## YGaAl6N8 (P-42m), Ba substituting for Y, 1 in 4
RS-DDH results
theoretical largest spacing between adjacent energy levels near the Fermi level: 2.502 eV
theoretical ε(lowest unoccupied) − ε(highest occupied): 0.947 eV
net spin magnetization integrated over the cell: 1 μ_B
maximum local spin moment: 0.169 μ_B

## InAsS3, two-dimensional crystal
vdW-DF3-opt2 results
theoretical largest spacing between adjacent energy levels near the Fermi level: 1.094 eV
theoretical ε(lowest unoccupied) − ε(highest occupied): 1.094 eV

## UB2O6, neutral V_O (next to 1 U) in a sheet, 27-atom supercell
DFT-HSE06 results
remark: doubtful
theoretical largest spacing between adjacent energy levels near the Fermi level: 2.315 eV
net spin magnetization integrated over the cell: 2 μ_B

## rhombohedral Sc2GaAl2N5 (#166), Sn_Ga, on 1 of 4 sublattice sites
MGGAC results
theoretical largest spacing between adjacent energy levels near the Fermi level: 1.933 eV
theoretical ε(lowest unoccupied) − ε(highest occupied): 0.000 eV

## monoclinic GaAl5As5Sb (#6), neutral V_As (site 4 of 5), 48-atom supercell
DFT-r2SCAN results
theoretical largest spacing between adjacent energy levels near the Fermi level: 0.284 eV
theoretical ε(lowest unoccupied) − ε(highest occupied): 0.284 eV

## monoclinic WMo3Se6Te2 (#8), neutral V_Se (site 6 of 6), 24-atom supercell
r2SCAN+SOC results
theoretical largest spacing between adjacent energy levels near the Fermi level: 0.253 eV
theoretical ε(lowest unoccupied) − ε(highest occupied): 0.253 eV

## orthorhombic CuSiO3 (#51)
mTASK results
remark: not the ground state
theoretical largest spacing between adjacent energy levels near the Fermi level: 2.989 eV
theoretical ε(lowest unoccupied) − ε(highest occupied): 1.593 eV
expt.: CuSiO3 (dehydrated dioptase, R-3): band gap 3.52 eV (powder, 300 K, UV-VIS reflectance)

## tetragonal Rb3PdF5 (#127), O_F (next to 4 Rb), on 1 of 20 sublattice sites
r2SCAN+D3(BJ)-ATM results
theoretical largest spacing between adjacent energy levels near the Fermi level: 1.122 eV
theoretical ε(lowest unoccupied) − ε(highest occupied): 0.000 eV